{"formula": "Sn5S7Se3", "sg": "P3m1, #156", "xc": "r²SCAN+D3(BJ)", "remark": "doubtful: it includes the strain energy of another functional's geometry", "formation energy from the elements [eV per atom]": -0.5}
{"formula": "hafnium niobium titanium oxide (Hf2NbTiO8)", "sg": "I-42m, #121", "xc": "WC", "formation energy from the elements [eV per atom]": -3.3}
{"formula": "manganese gold fluoride (MnAu2F8)", "sg": "P2_1/c, #14", "xc": "PBE+U", "formation energy from the elements [eV per atom]": -1.9}
{"formula": "hafnium niobium oxide (HfNbO4)", "sg": "P-4m2, #115", "xc": "MACE-MPA-0 (machine-learned potential)", "formation energy from the elements [eV per atom]": -3.1}
{"formula": "cesium iron oxide (Cs2Fe2O3)", "sg": "I2_13, #199", "xc": "PBE+U", "formation energy from the elements [eV per atom]": -1.5}
{"formula": "tin zinc sulfide (SnZnS2)", "sg": "P-6m2, #187", "xc": "DFT (r2SCAN)", "remark": "doubtful: it includes the strain energy of another functional's geometry", "formation energy from the elements [eV per atom]": -0.5}
{"formula": "rock-salt GaP", "sg": "Fm-3m, #225", "xc": "MS2", "formation energy from the elements [eV per atom]": 0.0, "measured": "GaP (F-43m): formation enthalpy -103.2 kJ/mol (298 K, tin solution calorimetry)"}
{"formula": "Zr2HfS3Se3", "sg": "P3m1, #156", "xc": "PET-MAD-S 1.6+D3(BJ) (machine-learned potential)", "formation energy from the elements [eV per atom]": -1.7}
{"formula": "NiBNP", "sg": "P-6m2, #187", "xc": "DFT (LDA)", "formation energy from the elements [eV per atom]": 0.4}
{"formula": "Sc3GaN4", "sg": "R-3m", "xc": "r²SCAN+D3(BJ)-ATM", "remark": "doubtful: it includes the strain energy of another functional's geometry", "formation energy from the elements [eV per atom]": -1.7}
{"formula": "inverse perovskite InSc3N", "xc": "WC", "formation energy from the elements [eV per atom]": -1.2}
{"formula": "In2Ga2As3Sb", "sg": "P3m1", "xc": "rev-vdW-DF2", "formation energy from the elements [eV per atom]": -0.1}
{"formula": "platinum gold silicide (PtAuSi2)", "sg": "P2_1/m, #11", "xc": "SevenNet-l3i5 (machine-learned potential)", "formation energy from the elements [eV per atom]": -0.3}
{"formula": "GaAlP2", "sg": "Cm", "xc": "MACE-MPA-0+D3(BJ) (machine-learned potential)", "formation energy from the elements [eV per atom]": -0.5}
{"formula": "hafnium zirconium molybdenum silicide (Hf2ZrMoSi4)", "sg": "Pmmm, #47", "xc": "PET-OMAD-S (machine-learned potential)", "formation energy from the elements [eV per atom]": -0.4}
{"formula": "BeZnSeTe", "sg": "P3m1", "xc": "DFT-PBE", "formation energy from the elements [eV per atom]": -0.5}